Simulation summary

Crystal & Symmetry & System & experiment & Functional & Remark & Theoretical band gap [eV] \\
\hline
CsCuMgS2 & I-4m2 & - & - & r2SCAN & - & 2.31 \\
Sb$_2$SiO$_5$ & Cmc2$_1$, No. 36 & - & - & HSE06 & - & 4.37 \\
AsClF2 & Ama2 & - & - & HSEsol & - & 6.03 \\
olivine-type LiScSiO$_4$ & - & - & - & HSE06 & - & 6.65 \\
PbGa$_2$O$_4$ & Ama2, No. 40 & - & - & G0W0 with spin-orbit coupling & - & 5.36 \\
Mg4ZrN4 & P-1 & - & - & HSE06 & - & 2.41 \\
Hg2Zn2Te3S & C2 & - & - & HSE06 & - & 0.99 \\
Na$_2$AlF$_5$ & Cmcm, No. 63 & - & - & HSE06 & - & 8.75 \\
Cu$_2$Nb$_8$O$_{21}$ & C2/m, No. 12 & - & band gap 1.65 eV (powder, UV-vis diffuse reflectance) & HSE06 & - & 2.11 \\
MgGaF$_5$ & C222$_1$, No. 20 & - & - & an optimally tuned hybrid with spin-orbit coupling & - & 11.77 \\
Ba2ZnGe2OS6 & P-421m & - & - & HSE06 & - & 3.39 \\
Cd$_4$BeSe$_5$ & I$\bar{4}$, No. 82 & - & - & HSE06 & - & 1.92 \\
CaSnF$_4$ & P4/nmm, No. 129 & - & - & HSE06 & - & 4.47 \\
SmPdIn & P$\bar{6}$2m, No. 189 & - & - & r2SCAN & 4f levels left out & 0.00 \\
Ag$_8$Se & I4/mmm, No. 139 & - & - & HSE06 & - & 0.00 \\
RaSrTi2O6 & P4/mmm & - & - & DD-r2SCANH with spin-orbit coupling & - & 3.54 \\
Ba$_2$Si & Pnma, No. 62 & - & - & HSE06 & - & 0.33 \\
Sb$_2$Te$_3$ & R$\bar{3}$m, No. 166 & start: HSE06 & band gap 0.3 eV (tetradymite, 298 K) & GW (G0W0@HSE06) & - & 0.26 \\
Y$_5$AuSe$_4$ & I4/m, No. 87 & - & - & HSE06 & - & 0.00 \\
Cd3BeS4 & I-42m & - & - & HSE06 & - & 2.70 \\
RuRh$_8$ & I4/mmm, No. 139 & - & - & r2SCAN & - & 0.00 \\
β-LiGaO$_2$ & - & - & band gap 5.6 eV (orthorhombic) & an optimally tuned hybrid with spin-orbit coupling & - & 6.42 \\
n = 3 Ruddlesden–Popper Sr$_4$Ti$_3$O$_{10}$ & - & - & Sr4Ti3O10 (I4/mmm): band gap 3.39 eV (film, 49.3 nm, in the basal plane, ellipsometry and reflectivity) & r2SCAN+rVV10 & - & 2.27 \\
LiNdO2 & P21/c & - & - & HSE06 & 4f levels left out & 5.05 \\
Sc$_2$GaV$_2$O$_8$ & C2/m, No. 12 & - & - & r2SCAN & - & 0.61 \\
Cu$_2$HgSiSeS$_3$ & Cm, No. 8 & - & - & r2SCANh & - & 1.27 \\
KGdO$_2$ & R$\bar{3}$m, No. 166 & - & - & HSE06 & - & 5.36 \\
Ba$_7$Al$_4$Ge$_9$ & Fmm2, No. 42 & - & - & r2SCAN & - & 0.00 \\
BaNb$_2$O$_6$ & Pmma, No. 51 & - & BaNb2O6 (C2221): band gap 3.84 eV (powder, diffuse reflectance) & r2SCANh & - & 3.15 \\
ScInO3 & R-3 & - & - & DD-RSH-CAM with spin-orbit coupling & - & 5.92 \\
Cu$_2$MgSiSe$_2$S$_2$ & C2, No. 5 & - & - & r2SCANh & - & 2.42 \\
K$_2$Pb$_2$O$_3$ & I2$_1$3, No. 199 & - & - & HSE06 & - & 2.26 \\